| crystal | space group | lab value | method | volume [Å³/atom] |
|---|---|---|---|---|
| Fe2NiSi | F-43m | - | r²SCAN | 11.1 |
| Ir₃Si | P4/mbm | - | r²SCAN | 13.7 |
| Ce₄Ni₁₅Al₅ | Cmmm | - | r²SCAN | 14.3 |
| ZrOS | Pnma | ZrOS (P213): volume 15.40 Å³/atom (diffraction) | GGA-PBE | 14.9 |